NbZrO₄ (space group P4/mmm, No. 123)
functional: GGA-PBEsol
V/N: 10.5 Å³ per atom

K2BiSbTe4 (space group C2/m), (010) surface, 6.7 Å film
functional: GGA-PBEsol
ionization potential: 4.20 eV

Nb₂MoN₃ (space group Cmcm, No. 63), neutral point defect Cᵢ, 36-site supercell, all Δμ = 0 relative to the elemental phases
functional: r2SCAN+SOC
remark: doubtful: it includes the strain energy of another functional's geometry
ΔE_f: 4.46 eV

MgO(001), 17.0-Å-thick slab
functional: LDA (VWN)
computed minimum direct band gap: 3.686 eV
experimental value: bulk MgO (rock salt, Fm-3m): band gap 7.83 eV